Computed values

compound, symmetry, case, method, remark, result, experimental value
monoclinic NaLiVO2, No. 8, "ε_[010] = -0.75%, uniaxial", GGA-PBE, -, computed band gap E_g 0.00 eV, -
zinc-blende tungsten mononitride, -, -, GGA-PBEsol, -, electronic DOS in a window of about ±0.2 eV centered on the Fermi energy 0.911 states/eV per atom; energy relative to wurtzite 292.2 meV per atom, -
cubic perovskite ScLaO3, Pm-3m, -, GGA-PBEsol, -, computed band gap E_g 2.73 eV, ScLaO3 (Pnma): band gap 6.0 eV (onset of optical conductivity)
NbSiC2, P63mc, -, PET-MAD-S 1.6 (machine-learned potential), -, isotropic shear modulus μ (Hill approximation) 80.10 GPa; aggregate Young's modulus Y (VRH) 211.5 GPa; stiffness matrix element C11 320.4 GPa; stiffness matrix element C12 76.65 GPa; stiffness matrix element C13 173.0 GPa; stiffness matrix element C33 298.8 GPa, -
tetragonal BaSr2Hf3O9, No. 123, -, MACE-MPA-0 (machine-learned potential), without LO-TO splitting, top zone-centre optical mode 802 cm-1, -
α-titanium(II) oxide, -, under biaxial strain of -3% in the (001) plane, GGA-PBE, -, strain energy E_s 26.94 meV per atom; mean in-plane normal stress in the tension-positive convention -13.87 GPa, -
orthorhombic In3SbBi2, No. 25, under biaxial strain of +1% in the (001) plane, GGA-PBEsol, -, longest center-to-vertex distance in the Sb coordination polyhedron 3.037 Å, -
monoclinic Hf3ZrS6Se2, No. 6, -, GGA-PBE, -, hole conductivity effective mass (directional harmonic mean) 0.398 m_0, -
cubic La4Al3FeO12, No. 229, under biaxial strain of +1.2% in the (001) plane, r²SCAN, doubtful, atomic volume 11.2 Å3/atom, -
monoclinic NbWMo2, No. 6, under biaxial strain of +3% in the (001) plane, PET-OMAD-S (machine-learned potential), -, strain energy E_s 29.13 meV per atom; mean in-plane normal stress in the tension-positive convention 9.797 GPa, -
MoReS4, -, "two-dimensional crystal, under an in-plane biaxial strain of +3%", MS2, -, electronic DOS in a window of about ±0.2 eV centered on the Fermi energy 0.707 states/eV per atom, -
3R-silver nickel oxide, No. 166, -, GGA-PBE, -, atomic volume 11.7 Å3/atom, volume 11.45 Å³/atom (diffraction)
TaS2 (tantalum disulphide), -, "two-dimensional crystal, under an in-plane biaxial strain of +3.2%", LDA, -, nearest-neighbor distance averaged over all atoms 2.465 Å; distance between the outermost atomic planes 2.964 Å; d_min(Ta–first shell) 2.465 Å; longest center-to-vertex distance in the Ta coordination polyhedron 2.465 Å, -
monoclinic BiBr3 (bismuth(III) bromide), No. 12, -, PBE+D3(BJ), -, low-frequency dielectric constant 11.4, -
hexagonal Sr3Mn2WO9, No. 186, -, r²SCAN, -, maximum local spin moment 4.190 μB, -
CrCoF2Cl2, Cmmm, -, MACE-MPA-0 (machine-learned potential), -, atomic volume 16.5 Å3/atom, -